Simulation summary

[PET-MAD-S 1.6+D3(BJ) (machine-learned potential)] LaAgSeTe (R3m), at 1 GPa (remark: doubtful: the cells may differ in a second way, such as a distortion that only some of them made, so their differences needn't come from the stated change): V/N = 28 Å3/atom
[DFT (PBEsol)] face-centered cubic ruthenium: V/N = 13 Å3/atom [measured: Ru (P63/mmc): volume = 13.55 Å³/atom (diffraction)]
[SevenNet-0 (machine-learned potential)] trigonal Al5 B1 N6 (No. 156): V/N = 10 Å3/atom
[DFT (PBEsol)] Sb2Ga2PAs3 (R3m): V/N = 26 Å3/atom
[DFT (PBEsol)] Ruddlesden–Popper Ba3Zr2O7: V/N = 16 Å3/atom
[MACE-MPA-0 (machine-learned potential)] trigonal ordered Ge0.75Si0.25 (No. 156): V/N = 23 Å3/atom
[DFT (r2SCAN)] wurtzite cadmium oxide: V/N = 16 Å3/atom [measured: CdO (Fm-3m): volume = 12.94 Å³/atom (diffraction)]
[DFT (PBE)] PbSi4C3Ge2 (P3m1): V/N = 15 Å3/atom